First-principles data

Calculations on hafnium aluminum carbide (Hf2Al3C4) [P3m1, no. 156] with DFT (r2SCAN) yield a volume per atom of 12 Å3/atom.
With DFT (r2SCAN), we obtain for manganese nickel hydride (MnNi6H3) [R3, no. 146] a volume per atom of 8 Å3/atom.
Calculations on Ba4TiSiO8 [F222] with DFT (r2SCAN) yield a volume per atom of 52 Å3/atom.
With r2SCAN+U, we obtain for InTaF6 [R-3] a volume per atom of 16 Å3/atom.
Calculations on lithium manganese palladium arsenide (LiMnPdAs) [Cmme, no. 67] with DFT (r2SCAN) yield a volume per atom of 14 Å3/atom.
Calculations on potassium silver fluoride (KAgF3) [P2_1/c, no. 14] with DFT (r2SCAN) yield a volume per atom of 16 Å3/atom. In experiments on KAgF3 (Cmmm), the volume is 16.10 Å³/atom (diffraction).
With DFT (r2SCAN), we obtain for rhenium cobalt silicide (ReCoSi) [Ama2, no. 40] a volume per atom of 12 Å3/atom.
Calculations on uranium vanadium oxide (UV2O6) [P-31m, no. 162] with r2SCAN+rVV10 yield a volume per atom of 11 Å3/atom.
Calculations on silver ruthenium fluoride (AgRuF7) [Cm, no. 8] with DFT (r2SCAN) yield a volume per atom of 18 Å3/atom. Measurements on AgRuF7 (P21/c) find a volume of 14.41 Å³/atom (diffraction).
With hybrid DFT (HSE06), we obtain for Ba2PbTiO6 [Amm2] a volume per atom of 14 Å3/atom.
With r2SCAN+rVV10, we obtain for SrGe3Br5 [P-3m1, no. 164] a volume per atom of 32 Å3/atom.
With r2SCAN+rVV10, we obtain for CsNaCrO4 [P63] a volume per atom of 19 Å3/atom.
Calculations on Cr(OH)Cl2·H2O [Cm, no. 8] with r2SCAN+U+rVV10 yield a volume per atom of 13 Å3/atom.
Calculations on Co2TeSe [P-6m2] with r2SCAN+rVV10 yield a volume per atom of 17 Å3/atom.
Calculations on potassium indium telluride (K5InTe4) [I-4, no. 82] with r2SCAN+rVV10 yield a volume per atom of 44 Å3/atom.
Calculations on Li6BN3 [Cm] with DFT (r2SCAN) yield a volume per atom of 8 Å3/atom.
With DFT (r2SCAN), we obtain for Fe5Co7Si8 [P2/m] a volume per atom of 11 Å3/atom.
Calculations on copper chromium fluoride (CuCrF6) [R-3, no. 148] with r2SCAN+U yield a volume per atom of 11 Å3/atom.
Calculations on intermetallic Y3Au2 [R-3, no. 148] with DFT (r2SCAN) yield a volume per atom of 26 Å3/atom. Experimentally, Y3Au2 (P4/mbm) has a volume of 25.38 Å³/atom (293 K, diffraction).
Calculations on intermetallic LiCaBi [P-62m, no. 189] with hybrid DFT (HSE06) yield a volume per atom of 26 Å3/atom.
With DFT (PBE), we obtain for intermetallic PaUTi [P6_3/mmc, no. 194] a volume per atom of 20 Å3/atom.
Calculations on KTeO3 [Fm-3m] with r2SCAN+rVV10 yield a volume per atom of 13 Å3/atom.
With r2SCAN+U, we obtain for thallium manganese tungsten chloride (TlMnWCl6) [P-6, no. 174] a volume per atom of 29 Å3/atom.
With DFT (PBE), we obtain for praseodymium nickel germanide (PrNi4Ge) [Cmmm, no. 65] a volume per atom of 15 Å3/atom.